Simulation summary

| crystal | symmetry | system | expt. | theory | volume [Å³ per atom] |
|---|---|---|---|---|---|
| SnRh | Pnma | (100)-plane biaxial strain: -2.4% | unstrained SnRh (P213): volume = 16.90 Å³/atom (diffraction) | r2SCAN meta-GGA | 18 |
| Ca3GeO | Imma | - | Ca3GeO (Pm-3m): volume = 21.14 Å³/atom (diffraction) | r2SCAN+D3(BJ)-ATM | 21 |